Within r2SCAN+D3(BJ)-ATM, Ga<sub>8</sub>S<sub>3</sub>Se<sub>5</sub> (space group P3m1, #156) ((0001) plane strained biaxially by -4.5%) is found to have a calculated smallest valence-to-conduction band gap at the same k-point of 2.489 eV.

AlGaO<sub>3</sub> (space group R3c, #161) (same cell size and shape as InAlO<sub>3</sub>) was studied in HSE06, where its calculated smallest valence-to-conduction band gap at the same k-point equals 4.438 eV. In the lab, AlGaO3 (alloy, R-3c) shows a band gap of 6.45 eV (film, XPS energy-loss onset).